When cryolite-type potassium hexafluoroyttrate in P2_1/c is calculated with r2SCAN0, the formation energy is -3.65 eV/atom.

Measurements on Dy (P63/mmc) find a longitudinal speed of sound of 2.96 km/s (298 K), a transverse speed of sound of 1.78 km/s and a Debye temperature of 158 K (298 K, calorimetric). When hcp dysprosium in P6_3/mmc is calculated with PBE, the longitudinal speed of sound is 2.96 km/s, the transverse speed of sound is 1.74 km/s and the Debye temperature is 180 K.